Simulation summary

Task: estimate the r²SCAN result for nickel chromate (No. 63).
Answer: shear elastic modulus 57 GPa and Young's modulus of elasticity 140 GPa

Task: estimate the r2SCAN+rVV10 result for a (211)-oriented Zn3Nb3N surface (No. 227).
Answer: surface energy σ 2.47 J/m²

Q: What does RPBE give for the (010) surface of SrIrIn2 (Cmcm)?
A: The RPBE adsorption energy of O is -0.76 eV, the RPBE adsorption energy of N is 0.79 eV and the DFT-RPBE ΔΔE_ads(N − O) is 1.552 eV.

Q: What does r²SCAN give for ScTlS2 (No. 194)?
A: The shear elastic modulus is 31 GPa and the Young's modulus of elasticity is 79 GPa.

Experimentally, Ca2CuO2Cl2 (I4/mmm) has a volume of 15.99 Å³/atom (diffraction).
Q: What does r2SCAN+rVV10 give for Ca2CuO2Cl2 (I4/mmm)?
A: The volume per atom is 15.7 Å3/atom.

Task: estimate the r²SCAN result for RhMo3 (No. 223) (NM calculation).
Answer: volume per atom 15.2 Å3/atom

Task: estimate the r²SCAN result for Ta2CN (P4/mmm).
Answer: volume per atom 10.9 Å3/atom

Task: estimate the r²SCAN result for a neutral V vacancy in zircon-type ScVO4 (I41/amd).
Answer: vacancy-induced change in total magnetic moment 1 μB

Q: What does r²SCAN give for a (211)-oriented SrPt7S8O32 surface (No. 2) (remark: may be polar)?
A: The surface energy σ is 0.61 J/m².

Q: What does RPBE give for the (201) surface of Mg2Pd5Cu (Pbam) (remark: on (201), next to Mg and Pd)?
A: The RPBE dissociative adsorption energy of H2 (adjacent fragments) is -0.50 eV.

Task: estimate the r²SCAN result for a (211)-oriented Rh2Si surface (No. 140).
Answer: surface energy σ 1.94 J/m²

Q: What does r²SCAN give for Sn2Cu4Sr (No. 140)?
A: The heat of formation is -0.23 eV per atom.

As measured, CaGe4O9 (hexagonal) has a density of 4.61 g/cm³.
Task: estimate the r²SCAN result for CaGe4O9 (No. 150).
Answer: crystal density 4.60 g/cm³, energy relative to competing phases 54 meV per atom and atomisation energy per atom 5.11 eV per atom

Q: What does r²SCAN give for Vac_W^{×} in WFe2O6 (No. 60)?
A: The vacancy-induced change in total magnetic moment is 4 μB.

Q: What does r2SCAN+U ΔSCF, scaled to measurement give for strontium borophosphate (No. 152)?
A: The estimated energy of the first Ce³⁺ 4f–5d absorption band is 4.51 eV.

Q: What does r²SCAN give for Fe7Rh (P-6m2)?
A: The heat of formation is 0.10 eV per atom.